Calculated properties

We ran HSE06+D3 on Ga3 In5 Se4 Te4 [P3m1] (2 GPa) and found that its change in volume is -7.301 %.
When C2 Ce1 Fe1 [Cc] is calculated with DFT-PBEsol, the volume is 12.3 Å³/atom.
We ran DFT-r2SCAN on Cu1 Mo1 Ru1 W1 [Pmm2] (5 GPa) and found that its density of states within about 0.2 eV of the Fermi level is 0.696 states/eV per atom and its mean Fermi velocity is 4.237 10⁵ m/s.
When Ti4Mn3Rh [P4/mmm] (-3% uniaxial strain along [110]) is calculated with DFT-r2SCAN (remark: doubtful: the average over energy may be far from the value at the Fermi level itself, and can even change the other way), the density of states within about 0.2 eV of the Fermi level is 0.801 states/eV per atom.
We ran DFT-r2SCAN on Y6WO12 [R-3] (at 12 GPa) and found that its volume is 12.7 Å³/atom. In the lab, Y6WO12 (R-3) at ambient pressure shows a volume of 13.45 Å³/atom (diffraction).
We ran DFT-r2SCAN on C2 Fe1 P2 Ru3 Sc2 [Cm] (-0.8% (100) biaxial strain) and found that its longest distance from Sc to its first shell of neighbours is 2.519 Å and its strain normal to the (100) plane is 0.844 %.
When Ge2 Ta1 V1 Zr2 [Immm] is calculated with DFT-r2SCAN, the elastic Debye temperature is 393.5 K.
We ran DFT-PBEsol on Ac1 Li2 Na1 Sb2 [P-3m1] (remark: doubtful) and found that its static permittivity is 25.6.
When Cd3 Ga4 Pt1 Sr2 [P-4m2] (with the lattice vectors of Sr2PtZn3Ga4) is calculated with DFT-r2SCAN, the density of states within about 0.2 eV of the Fermi level is 0.382 states/eV per atom.
We ran GW (G₀W₀@PBE) on anti-CdCl2-type Cs2O (+3% (0001) biaxial strain) and found that its theoretical smallest direct gap is 2.129 eV. When unstrained Cs2O (R-3m) is measured, the smallest direct gap is 2.2 eV (powder, 4.2 K, optical absorption).
We ran GFN1-xTB (tight binding) on Mg1 Pb4 Se5 [R-3m] and found that its lowest optical phonon at the zone centre (negative if imaginary) is -30.48 cm⁻¹.
We ran rev-vdW-DF2 on Al1 Ge1 S3 [P-31m] (with the lattice vectors of InGeS3) and found that its Poisson's ratio (Hill average) is 0.195.
We ran GLLB-SC on S1 Se2 [P21] (-1.2% (001) biaxial strain) and found that its theoretical smallest direct gap is 2.759 eV.
When Co2CrGaO6 [R3] (-0.8% biaxial strain in the (0001) plane) is calculated with HSE03, the onset of strong absorption (10 per μm) is 2.642 eV, the reflectance at 589 nm is 32.73 %, the refractive index at 589 nm is 3.674, the extinction coefficient at 589 nm is 0.000, the refractive index at 193 nm is 2.358 and the extinction coefficient at 193 nm is 1.264.
When CdScPdNi [F-43m] is calculated with DFT-r2SCAN, the energy of formation is -0.49 eV/atom.
We ran PET-OMAD-S (machine-learned potential) on C1 S2 Sc4 Se1 [Imma] (Imma-ordered, unlike-pair fraction 62%) and found that its volume is 16.7 Å³/atom.